Computed values

spinel manganese thiochromite was studied in PBE0, where its formation energy equals -1.15 eV per atom.
zinc blende beryllium selenide (F-43m, #216) was studied in r2SCAN-L, where its calculated band gap equals 3.04 eV. As measured, it has a band gap of 4.3 eV (adamantine, 300 K).
Within rev-vdW-DF2, O<sub>12</sub>P<sub>3</sub>RbTi<sub>2</sub> (R-3c, #167) is found to have a volume of 13.3 Å³ per atom. In the lab, it shows a volume of 12.97 Å³/atom (295 K, diffraction).
brucite magnesium hydroxide was studied in BLYP (remark: the highest of several in any direction), where its LO phonon at Γ equals 3742 cm⁻¹.
C15 LaRh<sub>2</sub> was studied in DFT (r2SCAN), where its lattice constant a equals 7.651 Å. As measured, it has a = 7.646 Å (C15, X-ray diffraction).
Within RPBE, CoP2 (P21/c) is found to have a volume of 13.3 Å³ per atom.
Within r2SCAN+D4, C16 NiZr<sub>2</sub> (I4/mcm, #140) is found to have a net magnetic moment of 0.00 μB per atom.
LaPt (Cmcm, #63) was studied in r2SCAN+D3, where its formation energy equals -1.25 eV per atom. Experimentally, it has a formation enthalpy of -199 kJ/mol (298 K, high temperature calorimetry).
orthorhombic calcium silicon nitride was studied in MS2, where its formation energy equals -1.28 eV per atom.
Within revPBE+D3, La<sub>3</sub>Si<sub>2</sub> (P4/mbm, #127) is found to have a volume of 26.4 Å³ per atom.
dicalcium cuprate (Ca<sub>2</sub>CuO<sub>3</sub>) (Immm, #71) was studied in DFT (r2SCAN), where its elastic constant C33 equals 275 GPa, its elastic constant C44 equals 112 GPa and its elastic constant C66 equals 43.0 GPa.
β-Bi<sub>2</sub>Mo<sub>2</sub>O<sub>9</sub> was studied in RPBE, where its lattice constant a equals 12.401 Å, its lattice constant b equals 11.224 Å, its lattice constant c equals 17.639 Å and its cell angle β equals 134.70 degrees.
Within B3LYP, orthorhombic CuGeO3 (Pmma) is found to have a calculated band gap of 4.14 eV. In experiments on it, the optical gap is 3.5 eV (roughly, at an unstated temperature, from the absorption edge).
Within G₀W₀@r2SCAN, plus r2SCAN's shift by spin-orbit coupling, InNaTe<sub>2</sub> (I4/mcm, #140) (lattice parameters and atomic positions from r2SCAN+rVV10) is found to have a calculated least direct gap of 1.88 eV.
Within revPBE+D3, C15 NbCo2 (Fd-3m) is found to have a lattice constant a of 6.630 Å. In the lab, it shows a = 6.769 Å (C15, powder, XRD Rietveld).
double perovskite Cs2NaFeCl6 (Fm-3m) was studied in rev-vdW-DF2, where its spin moment of Fe equals 3.83 μB. Experimentally, it has an ordered moment of 3.4 μB (for Fe, 1.5 K, neutron powder diffraction).